DFT results

r²SCAN+SOC gives Bi4 Sc7 Zr1 (I-42m) an average volume per atom of 24.4 Å³/atom. LDA gives Ca2MgPAs (Cmc21) (+0.8% biaxial strain in the (010) plane) an average volume per atom of 23.3 Å³/atom. r2SCAN gives zinc-blende BeO an average volume per atom of 6.8 Å³/atom. In the lab, BeO (P63mc) shows a volume of 6.90 Å³/atom (diffraction). PET-OMat-S (machine-learned potential) gives La3 Sb2 Se1 (P-3m1) an average volume per atom of 32.8 Å³/atom. PBEsol gives Hg1 I1 O6 Y1 (P312) an average volume per atom of 13.6 Å³/atom. PET-MAD-S 1.6+D3(BJ) (machine-learned potential) gives ordered HfS₀.₅Se₁.₅ (C2/m) an average volume per atom of 24.6 Å³/atom. r2SCAN predicts that TaNi3 (P63/mmc) has an average volume per atom of 12.0 Å³/atom. In experiments on TaNi3 (Pmmn), the volume is 12.22 Å³/atom (diffraction). PBEsol gives Cd3 S1 Se3 Sn1 (R3m) (at 1.5 gigapascals) an average volume per atom of 22.1 Å³/atom.